Computed values

Crystal & Symmetry & Case & measured & Functional & Remark & Result \\
\hline
Al2PAs & R3m & +2% biaxial strain in the (0001) plane & - & GGA-PBEsol & - & strain normal to the (0001) plane -1.059 % \\
BaZnOS & Cmcm & - & a = 3.962, b = 12.854, c = 6.117 Å (240 K, diffraction, on the paper's own axes) & GGA-PBEsol & - & lattice constant a 3.919 Å; lattice constant b 12.78 Å; lattice constant c 6.063 Å; density 5.486 g/cm³; mean distance to the nearest neighbour 2.273 Å; shortest distance from S to its first shell of neighbours 2.306 Å \\
alpha-Sn & Fd-3m & - & volume = 34.19 Å³/atom (diffraction) & LAK & - & volume 38.1 Å³ per atom \\
Mg2ZnO3 & C2/m & (001) in-plane biaxial strain of +1.5% & - & GGA-PBE & - & electron effective mass 0.28 electron masses \\
InGa3As2Sb2 & Pm & -2% biaxial strain in the (001) plane & - & GGA-PBE & - & energy relative to the unstrained cell 7.710 meV/atom; mean in-plane stress, positive in tension -2.151 GPa \\
GeInSbS4 & I-4m2 & - & - & GGA-PBE & - & density 4.557 g/cm³; mean distance to the nearest neighbour 2.610 Å; lattice constant a 5.480 Å; lattice constant c 10.62 Å; mean distance from the In site to its 6 nearest neighbours 2.685 Å \\
AgNi2In & F-43m & - & - & r²SCAN & - & density of states within about 0.2 eV of the Fermi level 0.601 states/eV per atom; mean Fermi velocity 5.758 10⁵ m/s \\
KH2N & P4_2/ncm & - & KH2N (P21/m): volume = 13.86 Å³/atom (diffraction) & MACE-MPA-0+D3(BJ) (machine-learned potential) & - & volume 12.9 Å³ per atom \\
Ti3Al5 & Pmmm & - & - & WC & - & density of states within about 0.2 eV of the Fermi level 0.590 states/eV per atom \\
hcp Pd & P6_3/mmc & (10-10) in-plane biaxial strain of -1% & - & GGA-PBEsol & without LO-TO splitting & highest zone-center phonon 231 cm⁻¹ \\
Zn2NBr & - & sheet, on the lattice of Zn2NCl & - & PW91 & doubtful & electron affinity 3.47 eV \\
AuIn4 & I4/mmm & in the CuIn4 lattice & - & GGA-PBEsol & - & density of states within about 0.2 eV of the Fermi level 0.399 states/eV per atom \\